At the PBE0@PBE level, monoclinic InGaP2 (space group Cm, No. 8) (+0.75% uniaxial strain along [100]) shows a calculated E_gap of 2.11 eV. Experiment gives unstrained InGaP2 (alloy, F-43m) a band gap of 1.9 eV (295 K).
According to optB88-vdW, orthorhombic cadmium(II) oxide (space group Pnma, No. 62) (on the lattice of HgO) has a calculated E_gap of 0.00 eV. Experimentally, unstrained CdO (Fm-3m) has an optical gap of 2.5 eV (direct).
At the GW (G₀W₀@PBE) level, rock-salt germanium monosulfide (remark: doubtful: the gap is so narrow that the bands may be crossed or inverted) shows a calculated minimum direct energy gap of 0.100 eV. Experiment gives GeS (Pnma) a smallest direct gap of 1.59 eV (single crystal, 295 K, photoreflectance).
At the PET-OMAD-S (machine-learned potential) level, Zn6WO8 (space group Fm-3m) (at 8 GPa) shows an atomic volume of 10.2 A^3/atom.
According to PBE0@PBE, a sheet of BN has a calculated E_gap of 6.34 eV.
At the PBE level, monoclinic cadmium metavanadate (space group C2/m, No. 12) shows an atomic volume of 15.1 A^3/atom.
According to PBE, InGaAlAs3 (space group Imm2) (+3% biaxial strain in the (100) plane) has a calculated E_gap of 0.00 eV.
According to LDA, cubic BaGd (space group Pm-3m, No. 221) has a mean Fermi velocity ⟨v_F⟩ of 1.427 10⁵ m/s and a highest spin magnetic moment among all atomic sites of 6.831 μB.
At the PET-MAD-S 1.6 (machine-learned potential) level, tetragonal CuAsN2 (space group I-42d, No. 122) shows a formation energy from the elements of 0.37 eV atom⁻¹.
At the WC level, monoclinic Co4HfZrSi4 (space group C2/m, No. 12) (+2% biaxial strain in the (010) plane) shows a density of states N(E) averaged over approximately E_F ± 0.2 eV of 0.529 states/eV per atom.
According to HSEsol, nickel indium sulfide thiospinel has a magnetic moment of 0.29 μ_B/atom.
According to PBE, monoclinic caesium hydrogen sulfate (-1% biaxial strain in the (100) plane) has a unit-cell parameter a of 8.435 Å, a length of lattice vector b of 5.925 Å, a lattice constant c of 11.20 Å, a ρ of 3.137 g/cm^3, a mean nearest-neighbor separation of 1.585 Å and a minimum distance from O to its nearest neighbors of 1.030 Å. Measurements on CsHSO4 (P21/c) find a = 7.781, b = 8.147, c = 7.722 Å (single crystal, single-crystal X-ray diffraction, on the paper's own axes). Measurements on unstrained CsHSO4 (P21/c) find a density of 3.352 g/cm³ (289 K).
According to PBEsol, a sheet of PdTaNbS6 (+6% uniaxial strain along a shortest lattice vector, other dimensions held) has a calculated E_gap of 0.00 eV.
At the LAK level, tetragonal Ba2RuNbO6 (space group P4/mmm, No. 123) (+3% uniaxial strain along [110]) shows a calculated E_gap of 0.00 eV.
At the r²SCAN level, ilmenite-type lithium metaarsenate shows a ρ of 4.543 g/cm^3, a mean nearest-neighbor separation of 1.855 Å, a unit-cell parameter a of 4.815 Å, a lattice constant c of 14.19 Å and a ⟨d_NN⟩ (As site, 6-fold coordination) of 1.838 Å. Experiment gives LiAsO3 (R-3) a = 4.808, c = 14.21 Å (diffraction). Experiment gives LiAsO3 (C2/c) a density of 3.66 g/cm³ (single crystal, pycnometry).
At the PBE+U level, rhombohedral Mn2HfTiO6 (space group R3, No. 146) shows a conduction-band effective mass of 2.44 m_e.